NpKB12 in Fm-3m, cubic by r²SCAN => atomic volume 10 Å^3/atom
YRhIn2 in Cmcm by r²SCAN => atomic volume 22 Å^3/atom
YMg3Zn in P21/m by r²SCAN => atomic volume 23 Å^3/atom
InZnAu2Sr in I-4m2, tetragonal by r²SCAN => atomic volume 23 Å^3/atom
In2Pd2Sc in P-3m1, trigonal by r²SCAN => atomic volume 20 Å^3/atom
(O2)AuF6 in P-1 by r2SCAN+rVV10 => atomic volume 13 Å^3/atom [expt.: volume = 13.06 Å³/atom (diffraction)]
HgPb3Br6 in P2_1/m, monoclinic by r2SCAN+rVV10 => atomic volume 33 Å^3/atom
Pu3HgTl4O12 in C2/m, monoclinic by r2SCAN+U => atomic volume 16 Å^3/atom
Cu4SrF12 in Im-3, cubic by r²SCAN => atomic volume 13 Å^3/atom
Co3Fe5 in Immm, orthorhombic by r²SCAN => atomic volume 11 Å^3/atom
PtGeAs in Pbca, orthorhombic by r²SCAN => atomic volume 18 Å^3/atom
Al3NbTi4 in P4/mmm, tetragonal by r²SCAN => atomic volume 16 Å^3/atom
Zr2Co3Ir in R-3m by r²SCAN => atomic volume 15 Å^3/atom
CaAg2S2 in P-3m1 by r²SCAN => atomic volume 21 Å^3/atom
MgFeB4 in Cmmm by r²SCAN => atomic volume 8 Å^3/atom
RbYHgTe3 in Cmcm by r2SCAN+rVV10 => atomic volume 35 Å^3/atom
SnIrRhTi in I-4m2, tetragonal by r²SCAN => atomic volume 16 Å^3/atom
V3TaTe8 in R-3m, rhombohedral by r2SCAN+rVV10 => atomic volume 27 Å^3/atom
CrVC in P2_12_12, orthorhombic by r²SCAN => atomic volume 10 Å^3/atom
Ag2RhBa2 in C2/m, monoclinic by r²SCAN => atomic volume 29 Å^3/atom
AlCuNiTi in F-43m, cubic by r²SCAN => atomic volume 13 Å^3/atom
Pb2RaSe3 in Immm, orthorhombic by r2SCAN+rVV10 => atomic volume 32 Å^3/atom
MgPTe3 in C2/m, monoclinic by r2SCAN+rVV10 => atomic volume 31 Å^3/atom
FeLaAs2 in Pmma, orthorhombic by r²SCAN => atomic volume 21 Å^3/atom
TbEuLiS3 in C2/m, monoclinic by r²SCAN => atomic volume 22 Å^3/atom
Nb2Ta8Ti in C2/m, monoclinic by r²SCAN => atomic volume 18 Å^3/atom
Co4YLa in Pmmm, orthorhombic by r²SCAN => atomic volume 19 Å^3/atom
V2MnNa3Se6 in C2/m, monoclinic by r²SCAN => atomic volume 21 Å^3/atom
TaRbBr6 in F-43m, cubic by r2SCAN+rVV10 => atomic volume 35 Å^3/atom
PtPd4La2Ge3 in P-4m2, tetragonal by r²SCAN => atomic volume 20 Å^3/atom
GaCr4W in F-43m, cubic by r²SCAN => atomic volume 13 Å^3/atom
Ga4ZnCu3La2 in P-4m2, tetragonal by r²SCAN => atomic volume 19 Å^3/atom